Simulation summary

crystal & space group & case & experimental value & functional & remark & result \\
\hline
TiSrBaO$_{4}$ & I4mm & - & - & PBEsol & without LO-TO splitting & maximum zone-center phonon frequency (no LO-TO splitting) 548 1/cm \\
SbBP$_{2}$ & P3m1 & - & - & PET-MAD-S 1.6 (machine-learned potential) & - & elastic constant C$_{11}$ 175.7 GPa; elastic constant C$_{12}$ 40.29 GPa; elastic constant C$_{13}$ 16.90 GPa; elastic constant C$_{33}$ 110.6 GPa; elastic constant C$_{44}$ -0.93 GPa \\
3R-WS2 & R3m & - & optical gap 2.07 eV (3R) & HSE06@PBE & - & theoretical E$_{gap}$ 1.38 eV \\
zinc metasilicate & C2/m & - & ZnSiO3 (C2/c): volume 11.05 Å³/atom (diffraction) & PET-OMat-S (machine-learned potential) & - & mean atomic volume 9.8 Å^3/atom \\
VNbTi$_{2}$O$_{8}$ & C2/m & - & - & LDA & - & net magnetic moment μ 0.16 Bohr magnetons per atom \\
TiMg$_{4}$SiO$_{8}$ & P3m1 & - & - & PBEsol & - & formation enthalpy -2.88 eV per atom \\
WV$_{3}$O$_{8}$ & Cmmm & - & - & optB86b-vdW & doubtful: it includes the strain energy of another functional's geometry & formation enthalpy -2.48 eV per atom \\
RuNi & P4/mmm & using the NiFe cell parameters & - & r2SCAN & - & net magnetic moment μ 0.00 Bohr magnetons per atom \\